| compound | symmetry | case | theory | remark | calculated electronic band gap [eV] | lab value |
|---|---|---|---|---|---|---|
| IrNiSm₂O₆ double perovskite | - | - | hybrid DFT (HSE06) | 4f levels left out | 1.27 | - |
| hexagonal Hg₂Hf₆Se | P6̄2m, No. 189 | - | hybrid DFT (HSE06) | - | 0.00 | - |
| orthorhombic TaBS₄ | I222, No. 23 | - | hybrid DFT (HSE06) | - | 2.43 | - |
| tetragonal ordered K₀.₅Li₀.₅F | I4̄2d, No. 122 | - | hybrid DFT (HSE06) | - | 8.74 | - |
| beta-BiKSe₂ | - | start: r²SCAN | GW (G0W0 from r²SCAN) | - | 1.96 | band gap = 1.09 eV (powder, diffuse reflectance) |
| rhombohedral Mn₂S₃ | R3̄c, No. 167 | - | DFT (r2SCAN) | - | 0.00 | - |
| monoclinic LiBO₂ | P2₁, No. 4 | - | DD-r²SCANH | - | 9.70 | LiBO2 (P21/c): optical gap = 7.56 eV (vacuum-UV transmission cutoff) |
| hexagonal ScLiCl₂ | P6₃/mmc, No. 194 | - | hybrid DFT (HSE06) | - | 0.80 | - |
| monoclinic MoP₂O₇ | P2₁, No. 4 | - | DFT (r2SCAN) | - | 0.57 | - |
| monoclinic Sn₂Hf₅Te₂S₁₀ | C2/m, No. 12 | treated as non-magnetic | r²SCAN+rVV10 | - | 0.82 | - |
| KNbCl6 | R3 | - | hybrid DFT (HSE06) | - | 3.27 | - |
| monoclinic ordered Rb₁.₅K₀.₅O | P2₁/m, No. 11 | - | hybrid DFT (HSE06) | - | 3.10 | - |
| Bi2HgTe3 | P-3m1 | - | hybrid DFT (HSE06) | - | 0.00 | - |
| triclinic Cr₃O₈ | P1̄, No. 2 | - | hybrid DFT (HSE06) | - | 2.26 | - |
| CdSiP2 | I-42d | - | DD-r²SCANH with spin-orbit coupling | - | 2.06 | band gap = 2.1 eV (chalcopyrite, 77 K, pseudodirect) |
| tetragonal PtRb₂I₆ | P4/mnc, No. 128 | - | DFT-PBE | - | 0.77 | PtRb2I6 (Fm-3m): optical gap = 1.33 eV (powder) |